Simulation summary

At the LDA level, the (10-10) surface of WAl5 (P6_322) (8.4 Å thick film) shows a mean nearest-neighbour (NN) spacing of 2.638 Å, a slab thickness between the outermost nuclei of 7.104 Å and a shortest interatomic distance of 2.569 Å.
At the PBE+D3(BJ) level, ordered In0.5Ga0.5Se (P6_3mc) shows a C13 of 11.09 GPa, a C33 of 38.23 GPa and a C44 of 8.98 GPa.
At the r²SCAN+D3(BJ) level, ZrBr4 (P2/c) shows a theoretical band-gap energy of 3.1 eV.
At the PBEsol level, the (010) surface of monoclinic NaOH (P21/m) (8.4 Å film) shows a VBM depth below vacuum of 4.2 eV.
According to PBE, a neutral Si antisite on the Sn site (Si_{Sn}) in ordered Sn0.125Si0.375Ge0.5 (R3m) (32 atoms per supercell) has a DOS within ~0.4 eV of EF of 0.060 states/eV per atom.
At the r2SCAN level, Ca at the K position (Ca_{K}) (12-fold site) in K3NbO8 (I-42m) (with 16.7% calcium) shows a cell parameter a of 6.679 Å, a lattice parameter c of 7.837 Å, an average distance from the impurity site to the 12 nearest atoms of 2.762 Å and a per-atom volume change ΔV/V0 of -2.895 %.
According to PBEsol, Hf4CN (Cmmm) has a cell parameter a of 7.522 Å, a b lattice parameter of 7.540 Å, a lattice parameter c of 3.273 Å, a crystal density of 13.24 g/cm^3, a mean nearest-neighbour (NN) spacing of 2.231 Å and a shortest interatomic distance of 2.226 Å.
At the WC level, a sheet of MoSeTe (R3m) (1 layer) (remark: doubtful) shows a VBM depth below vacuum of 4.8 eV.
At the PBEsol level, BaSbO2Cl (Cmcm) shows a cell parameter a of 5.820 Å, a b lattice parameter of 12.62 Å, a lattice parameter c of 5.524 Å, a crystal density of 5.344 g/cm^3, a mean nearest-neighbour (NN) spacing of 2.419 Å and an average bond length from Sb to its 4 closest atoms of 2.088 Å. Measurements on BaSbO2Cl (Cmcm) find a = 5.849, b = 12.793, c = 5.514 Å (diffraction, on the paper's own axes).
According to SevenNet-0 (machine-learned potential), a neutral La-on-Nb antisite (site 1 of 2) in LaYNb2O8 (C2) (24-atom cell, from the pure elements) has a ΔEf of 3.1 eV.
At the PBEsol level, a neutral P vacancy defect (Vac_{P}) (site 2 of 3) in ordered GaP0.6As0.2Sb0.2 (Cm) (relative to the pure elements, supercell of 30 atoms) (remark: doubtful) shows a ΔEf of 3.3 eV.
According to PBEsol, zinc-blende CdSe has an average volume per atom of 28 Å^3/atom. As measured, CdSe (P63mc) has a volume of 28.05 Å³/atom (diffraction).
At the PET-OMat-S (machine-learned potential) level, the (1 0 0) surface of RuNiSi4 (C2/m) (12.4 Å thick film) shows a surface energy σ of 1.2 J/m2.
At the PBE level, the (1 1 1) surface of Cu3Au-type Cu3Pt (6.5 Å thick film) shows a mean nearest-neighbour (NN) spacing of 2.606 Å, a slab thickness between the outermost nuclei of 4.284 Å and a shortest interatomic distance of 2.599 Å.
According to PBE, Hf at the Ti position (Hf_{Ti}) in SrPbTi2O6 (I4mm) (1 in every 6 substituted) has a theoretical largest Eg near the Fermi energy of 1.993 eV and a theoretical highest occupied to lowest unoccupied eigenvalue gap of 1.993 eV. In experiments on Pb0.5Sr0.5TiO3 (alloy), the optical gap is 3.55 eV (film).
According to PBE, the (11-20) surface of CoCu (P-6m2) (12.3 Å thick film) (remark: doubtful: it includes the strain energy of another functional's geometry) has a surface energy σ of 2.0 J/m2.
At the rev-vdW-DF2 level, Te at the Se position (Te_{Se}) (site 1 of 3) in ordered W0.5Mo0.5S0.5Se1.5 (P3m1) (1 in every 12 substituted) shows a theoretical largest Eg near the Fermi energy of 0.678 eV and a theoretical highest occupied to lowest unoccupied eigenvalue gap of 0.678 eV.
At the PBEsol level, the (0 1 0) surface of TiO2 (Pnma) (3.8 Å thick film) (remark: doubtful: it includes the strain energy of another functional's geometry) shows a surface energy σ of 0.4 J/m2. In the lab, TiO2 (rutile, P42/mnm) shows a mean surface energy of 2.2 J/m² (anhydrous surface).
At the MACE-MPA-0+D3(BJ) (machine-learned potential) level, ordered GaTe0.5Se0.25S0.25 (Cm) shows a Hill-averaged shear modulus GH of 17.69 GPa, a Young's modulus E in the Hill approximation of 44.61 GPa, a largest normal-mode wavenumber at the simulation cell's Brillouin-zone center of 274.9 cm⁻¹ and a Poisson's ratio (Voigt–Reuss–Hill average) of 0.261.
At the PET-OMat-S (machine-learned potential) level, FeB-type YPt shows an average volume per atom of 22 Å^3/atom.
According to PBEsol, a neutral Cu interstitial in KCuO (I4/mmm) (36-atom cell, from the pure elements) has a ΔEf of 2.1 eV.
At the HSE06@PBE level, Pb2O3 (P2_1/c) shows a theoretical band-gap energy of 1.8 eV.
According to PBEsol, a neutral Sr vacancy defect (Vac_{Sr}) in cubic double perovskite Sr2AlTaO6 (40 atoms per supercell) has an average displacement of first-nearest-neighbor atoms away from the defect site of 0.069 Å and a largest atomic shift in the host crystal of 0.072 Å.
According to PBEsol, the (11-20) surface of TiMoN2 (P-6m2) (8.5 Å thick film) has a mean nearest-neighbour (NN) spacing of 2.062 Å, a slab thickness between the outermost nuclei of 7.023 Å and a shortest interatomic distance of 1.968 Å.
According to LDA, Ga substituting for Cd (next to 3 Se and 1 Te) in Cd4SSeTe2 (R3m) (1 in 16) (remark: doubtful: it includes the strain energy of another functional's geometry) has a substitutional energy of 0.7 eV.
At the PBE level, a neutral S vacancy (3-fold site) in HfGeZr2S8 (P-42m) (24-atom cell) shows an average displacement of first-nearest-neighbor atoms away from the defect site of 0.093 Å and a largest atomic shift in the host crystal of 1.046 Å.
At the PET-OMat-S (machine-learned potential) level, Ni2GaAs (Pmn2_1) shows an average volume per atom of 14 Å^3/atom.
According to optB88-vdW, Nb substituting for W in W2MoSi6 (Fmmm) (1 in 6) (remark: doubtful: it includes the strain energy of another functional's geometry) has a substitutional energy of -0.4 eV.
At the PBEsol level, K2AuAs (Cmcm) shows a Hill-averaged shear modulus GH of 11.02 GPa, a Young's modulus E in the Hill approximation of 28.49 GPa, a largest normal-mode wavenumber at the simulation cell's Brillouin-zone center of 215.5 cm⁻¹, a Poisson's ratio (Voigt–Reuss–Hill average) of 0.293, a speed of sound (longitudinal, polycrystalline) of 2.731 km/s and a polycrystalline shear wave velocity of 1.478 km/s.
According to PBE, MoTa3O8 (Cm) has an average volume per atom of 13 Å^3/atom.
At the optB86b-vdW level, a neutral N vacancy defect (Vac_{N}) in TiN (54-atom host supercell, Ti-rich regime) (remark: doubtful: it includes the strain energy of another functional's geometry) shows a ΔEf of -0.8 eV.
According to r2SCAN, the (001) surface of Ge2Si (C2/c) (12.9 Å film, hydrogen-capped) has a distance between the slab's top and bottom atomic planes, not counting H of 10.42 Å and a closest contact distance among atoms other than hydrogen of 2.345 Å.